Simulation summary

Ba4PtGa2 [P-3m1] was studied in isotropic Eliashberg theory in PBEsol, where its isotropic Eliashberg Tc equals 0.0 K. Within isotropic Eliashberg theory in PBEsol, Hf3NbPb2C2 [P3m1] is found to have an isotropic Eliashberg Tc of 1.2 K. Ba2Rh3PdH [R3m] was studied in isotropic Eliashberg theory in PBEsol, where its isotropic Eliashberg Tc equals 0.2 K. ThRh2Ge2 [P4/nmm] was studied in isotropic Eliashberg theory in r2SCAN, where its isotropic Eliashberg Tc equals 3.4 K. Li2IrAl [F-43m] was studied in isotropic Eliashberg theory in PBEsol, where its isotropic Eliashberg Tc equals 0.0 K. Within isotropic Eliashberg theory in r2SCAN, Rh2Be [I4/mmm] is found to have an isotropic Eliashberg Tc of 3.3 K. Ti5ON4 [Immm] was studied in isotropic Eliashberg theory in r2SCAN, where its isotropic Eliashberg Tc equals 23.7 K. Measurements on LaGe5 (Immm) find a superconducting temperature of 7 K (by magnetic susceptibility and resistivity, on a powder). Within isotropic Eliashberg theory in PBEsol, LaGe5 [Immm] is found to have an isotropic Eliashberg Tc of 5.6 K. Within isotropic Eliashberg theory in PBEsol, RaAgAu [P6_3/mmc] is found to have an isotropic Eliashberg Tc of 0.0 K. Within isotropic Eliashberg theory in PBEsol, NaCa2 [I4/mmm] is found to have an isotropic Eliashberg Tc of 0.0 K. CaPtP [I41md] was studied in isotropic Eliashberg theory in PBEsol, where its isotropic Eliashberg Tc equals 0.5 K. Measurements on CaC6 (R-3m) find a superconducting temperature of 11.5 K. Within isotropic Eliashberg theory in r2SCAN, CaC6 [R-3m] is found to have an isotropic Eliashberg Tc of 13.0 K. Hf6CoIn2 [P-62m] was studied in isotropic Eliashberg theory in PBEsol, where its isotropic Eliashberg Tc equals 5.1 K. Within isotropic Eliashberg theory in PBEsol, Na2PdH3 [Immm] is found to have an isotropic Eliashberg Tc of 1.3 K. Within isotropic Eliashberg theory in PBEsol, L12 YPt3 [Pm-3m] is found to have an isotropic Eliashberg Tc of 0.0 K. Li3Al [Fm-3m] was studied in isotropic Eliashberg theory in PBEsol, where its isotropic Eliashberg Tc equals 1.6 K.